1. magnesium metasilicate (C2/m, no. 12): rigid-ion Morse (force field) (remark: without LO-TO splitting) highest optical phonon frequency at Γ 924 cm⁻¹ [expt.: MgSiO3 (R-3): highest zone-centre phonon 802 cm⁻¹ (powder, 293 K, Raman spectroscopy)]
2. Si₃C₂Ge (I-4m2, no. 119): MACE-MPA-0 (machine-learned potential) (remark: doubtful: it relaxed to a cell whose proportions differ from the given one's by over 8%; without LO-TO splitting) highest optical phonon frequency at Γ 685 cm⁻¹
3. TiW₂CN₂ (P-6m2, no. 187): PET-MAD-S 1.6 (machine-learned potential) (remark: without LO-TO splitting) highest optical phonon frequency at Γ 637 cm⁻¹
4. CoNiCu (C2/m): EAM (force field) (remark: without LO-TO splitting) highest optical phonon frequency at Γ 308 cm⁻¹
5. EuIn₂Bi₂ (P-3m1, no. 164): PET-OMat-S (machine-learned potential) (remark: without LO-TO splitting) highest optical phonon frequency at Γ 103 cm⁻¹
6. FeCoNi (I4mm): MEAM (force field) (remark: without LO-TO splitting) highest optical phonon frequency at Γ 279 cm⁻¹
7. TaNbC2 (P4/mmm): r²SCAN+D3(BJ) (remark: without LO-TO splitting) highest optical phonon frequency at Γ 618 cm⁻¹
8. GdYGe₂ (Amm2, no. 38): PET-OMat-S (machine-learned potential) (remark: without LO-TO splitting) highest optical phonon frequency at Γ 192 cm⁻¹
9. TiNiSi2 (Pmmn): PET-OMat-S (machine-learned potential) (remark: without LO-TO splitting) highest optical phonon frequency at Γ 408 cm⁻¹
10. CuInSSe (R3m): PBE (remark: without LO-TO splitting) highest optical phonon frequency at Γ 318 cm⁻¹
11. MoWSi₄ (Cmmm, no. 65): PBEsol (remark: without LO-TO splitting) highest optical phonon frequency at Γ 441 cm⁻¹
12. NiVTe₄ (P2₁/m, no. 11): PET-OMat-S (machine-learned potential) (remark: without LO-TO splitting) highest optical phonon frequency at Γ 277 cm⁻¹
13. W₂MoSi₆ (C2/m, no. 12): SevenNet-0 (machine-learned potential) (remark: without LO-TO splitting) highest optical phonon frequency at Γ 341 cm⁻¹
14. HfTi₂N₃ (I4/mmm, no. 139): PBEsol (remark: without LO-TO splitting) highest optical phonon frequency at Γ 622 cm⁻¹
15. Fe₃NiB₂ (Fmm2, no. 42): MACE-MPA-0 (machine-learned potential) (remark: without LO-TO splitting) highest optical phonon frequency at Γ 496 cm⁻¹
16. In₂Al₃As₄Sb (R3m, no. 160): PET-MAD-S 1.6 (machine-learned potential) (remark: without LO-TO splitting) highest optical phonon frequency at Γ 379 cm⁻¹